First-principles data

TaRu5Si4 (P4/mmm), -0.75% biaxial strain in the (110) plane; HSE06; calculated energy gap: 0.00 eV
LaCaNi4In2 (P-6m2); PET-OMat-S (machine-learned potential); bulk elastic modulus: 61 GPa
trigonal ordered Ga0.5Al0.5P0.25Sb0.75 (P3m1, #156); PBEsol; calculated energy gap: 0.00 eV
Ga5P2As2Sb (I-4m2); SOGGA; hole effective mass (harmonic mean over directions): 0.117 m_0
TaIrAuNi (I-4m2); PBEsol; lowest ω_opt(Γ) (< 0 if imaginary): 105.4 1/cm
tetragonal Ba5Sb2OTe (P4/mmm, #123), on the lattice of Ba5Sb2OSe; HSE06 (remark: without LO-TO splitting); ω_max(Γ): 236 1/cm
tetragonal Na2MgSnSe4 (I-4, #82), at 1 GPa; HISS; calculated E_g (direct): 3.054 eV
chalcopyrite-type CuPN2, +1.6% uniaxial strain along [001]; r2SCAN; atomic volume: 9.6 Å³/atom
tetragonal Li2SrTiO4 (I-42m, #121); RPA@r2SCAN; E_form: -2.89 eV atom⁻¹
tetragonal BaAgSn3 (I4mm, #107); PET-OMat-S (machine-learned potential) (remark: without LO-TO splitting); ω_max(Γ): 154 1/cm
orthorhombic HfSn2 (Cmcm, #63), -1.5% biaxial strain in the (001) plane; PBEsol; density of states N(E) averaged over approximately E_F ± 0.2 eV: 0.369 states/eV per atom; strain energy per atom: 3.947 meV/atom; average in-plane stress (tensile positive): -2.002 GPa
trigonal RaGaO6I (P312, #149); PET-MAD-S 1.6 (machine-learned potential); bulk elastic modulus: 91 GPa
orthorhombic MnTe (Cmc21, #36), +2.4% biaxial strain in the (100) plane; LDA; calculated energy gap: 1.16 eV; vs measured: MnTe (P63/mmc): band gap 1.3 eV (roughly, an indirect gap, at liquid-helium temperature, on a bulk sample)
cubic CoRu7 (Fm-3m, #225); PET-OMat-S (machine-learned potential); atomic volume: 13.4 Å³/atom
La4Zn4Ge2InSn (Imm2); MACE-MPA-0 (machine-learned potential); E_form: -0.61 eV atom⁻¹
hexagonal YNi3Au2 (P6/mmm, #191), on the lattice of YNi3Cu2; HSE06; total magnetic moment per atom: 0.32 μB/atom